r2SCAN run on Al2PBi (R-3m, rhombohedral) finished: V/N = 21 Å³/atom
PBEsol run on lead mercury zinc selenide Pb3Hg3Zn2Se8 (Cmm2, orthorhombic) finished: V/N = 30 Å³/atom
PBEsol run on TaNbO5 (Pm), +1% uniaxial strain along [001] finished: harmonic mean of the directional hole effective masses = 1.876 m_0
PBE run on 2H-silicon carbide (P6_3mc, hexagonal), started as wurtzite finished: softest optical mode frequency at q = 0 (negative if unstable) = 257.2 cm-1, average electronic part of the relative permittivity = 7.078, directionally averaged long-wavelength refractive index = 2.660, birefringence (ne − no) = 0.069 [measured: electronic permittivity 6.51 (2H, in the basal plane), refractive index 2.6686 (2H, at 500 nm); SiC (hexagonal (synthetic moissanite), P63mc): size of the birefringence 0.043 (single crystal, at 589 nm)]
PBE+D3(BJ) run on tin cadmium oxide SnCdO2 (Cm, monoclinic) finished: electron effective mass m* = 0.17 m_0
PET-OMat-S (machine-learned potential) run on calcium copper vanadium oxide CaCuV4O12 (P-1, triclinic) finished: V/N = 14 Å³/atom
PBEsol run on titanium tantalum oxide Ti5TaO10 (Amm2, orthorhombic) finished: theoretical density = 5.231 g/cm³, ⟨dNN⟩ = 1.926 Å, unit cell dimension a = 9.970 Å, unit-cell parameter b = 3.805 Å, unit cell dimension c = 9.712 Å, mean bond length between the Ta site and its 6 nearest neighbours = 2.012 Å
PBEsol run on Rb2O6IBr (Cm, monoclinic) finished: low-frequency dielectric constant = 8
r2SCAN run on barium manganese nickel oxide Ba2MnNiO6 (P4/mmm, tetragonal) finished: net magnetic moment μ = 0.5 μ_B/atom
PBE+U run on Co2Na2Ge2O7 (Ama2, orthorhombic) finished: formation energy from the elements = -1.9 eV per atom
r2SCAN+rVV10 run on WSe3 (P4/ncc), -1.5% biaxial strain in the (001) plane finished: harmonic mean of the directional hole effective masses = 1.260 m_0
PBE run on La2YTi3O9 (P-3m1), at 2 GPa finished: unit cell dimension a = 5.548 Å, unit cell dimension c = 6.774 Å, theoretical density = 6.018 g/cm³, ⟨dNN⟩ = 2.111 Å, shortest Ti nearest-neighbour distance = 1.957 Å, distance from Ti to its farthest first-shell neighbor = 1.962 Å
MACE-MPA-0 (machine-learned potential) run on hafnium molybdenum nitride HfMoN2 (P-6m2, hexagonal) finished: formation energy from the elements = -0.9 eV per atom
PBEsol run on PVO4 (Cmmm, orthorhombic), on the lattice of PNbO4 finished: ⟨dNN⟩ = 1.802 Å, mean bond length between the V site and its 6 nearest neighbours = 2.036 Å
PET-OMAD-S (machine-learned potential) run on Cd6TeS2Se3 (C2) finished: softest optical mode frequency at q = 0 (negative if unstable) = 39.77 cm-1
GFN1-xTB (tight binding) run on zinc-blende gallium phosphide finished: V/N = 23 Å³/atom [measured: volume 20.24 Å³/atom (diffraction)]